Simulation summary

Within PET-MAD-S 1.6 (machine-learned potential), HfGe2SiO8 (Immm) is found to have a volume of 10 Å³ per atom.

Within DFT-LDA, ordered W0.25Mo0.75S2 (P-6m2) is found to have a volume of 17 Å³ per atom.

Within PBE+D3(BJ), CuInI4 (R-3m) is found to have a volume of 32 Å³ per atom.

Within RPBE, CrTaO4 (chromium tantalate) (Cmmm) is found to have a volume of 11 Å³ per atom.

Within MACE-MPA-0+D3(BJ) (machine-learned potential), ordered In0.75Ga0.25P (P-43m) is found to have a volume of 24 Å³ per atom.

BaCaHfTiO6 (I-4) (P = 10 GPa) was studied in PET-OMAD-S+D3(BJ) (machine-learned potential), where its volume equals 12 Å³ per atom.

Within MACE-MPA-0 (machine-learned potential), MgSiN2 (magnesium silicon nitride) (P-6m2) is found to have a volume of 10 Å³ per atom.

ordered Na0.25K0.75H (Pmmm) was studied in DFT (r2SCAN), where its volume equals 20 Å³ per atom.

Within PBE+D3(BJ), W3VS8 (Imm2) (-0.5% uniaxial strain along [100]) is found to have a volume of 17 Å³ per atom.

Experiment gives Au (Fm-3m) a volume of 16.96 Å³/atom (diffraction). face-centered cubic gold was studied in DFT (r2SCAN), where its volume equals 18 Å³ per atom.

Measurements on In (I4/mmm) find a volume of 25.49 Å³/atom (diffraction). Within MACE-MPA-0 (machine-learned potential), bcc indium is found to have a volume of 27 Å³ per atom.

HfNbGe2Si2 (C2) (+1% strain applied along the [010] axis) was studied in PET-OMat-S (machine-learned potential), where its volume equals 16 Å³ per atom.